formula, space group, case, method, result, measured
Sr2MnGa3As4, P2/m, -, DFT-PBE, lattice parameter along the a axis 9.677 Å; unit-cell edge length b 4.124 Å; lattice parameter c 12.66 Å; lattice angle β of the conventional cell 94.60 °, -
HfTaMoC3, P3m1, -, DFT-r2SCAN, lattice parameter along the a axis 3.180 Å; lattice parameter c 7.716 Å; mass per unit volume 12.08 g cm⁻³; mean NN distance 2.226 Å; shortest bond length from Hf to its first coordination sphere 2.261 Å; distance from hafnium to the furthest atom in its first coordination sphere 2.298 Å, -
alpha-Co, "P6₃/mmc, No. 194", -, DFT (LDA), lattice parameter along the a axis 2.429 Å; lattice parameter c 3.915 Å; mass per unit volume 9.787 g cm⁻³; mean NN distance 2.408 Å; smallest separation between any cobalt atom and another atom 2.408 Å, "a = 2.507, c = 4.069 Å (X-ray diffraction), density = 8.85 g/cm³ (α, hexagonal, 293 K)"
K₂TaNbO₆, "Pm, No. 6", -2.25% (001) biaxial strain, DFT-PBEsol, lattice parameter along the a axis 3.914 Å; unit-cell edge length b 3.886 Å; lattice parameter c 8.228 Å; mass per unit volume 5.945 g cm⁻³; mean NN distance 2.074 Å; distance from potassium to the furthest atom in its first coordination sphere 2.952 Å, -
LiV₂Bi₃O₈, "Cm, No. 8", -, PBE+U, lattice parameter along the a axis 11.41 Å; unit-cell edge length b 6.640 Å; lattice parameter c 6.798 Å; lattice angle β of the conventional cell 123.7 °, -
MoP₂, "C2/m, No. 12", under uniaxial strain of +1% in the [010] direction, DFT-PBEsol, lattice parameter along the a axis 8.436 Å; unit-cell edge length b 3.158 Å; lattice parameter c 7.434 Å; mass per unit volume 6.068 g cm⁻³; mean NN distance 2.383 Å; shortest bond length from P to its first coordination sphere 2.199 Å, "MoP2 (C2/m): c = 7.472 Å (X-ray diffraction, on the paper's own axes)"
TiAl2, Cmmm, -, DFT-r2SCAN, lattice parameter along the a axis 3.911 Å; unit-cell edge length b 12.07 Å; lattice parameter c 3.991 Å; mass per unit volume 3.590 g cm⁻³; mean NN distance 2.719 Å; shortest bond length from Al to its first coordination sphere 2.707 Å, "a = 3.959, b = 12.094 Å (diffraction, on the paper's own axes); TiAl2 (I41/amd): density = 3.512 g/cm³ (X-ray density)"
In2S3, R-3c, -, DFT-PBE, lattice parameter along the a axis 6.664 Å; lattice parameter c 17.89 Å; mass per unit volume 4.719 g cm⁻³; mean NN distance 2.594 Å, "a = 6.561, c = 17.57 Å (diffraction); In2S3 (β, I41/amd): density = 4.63 g/cm³ (300 K)"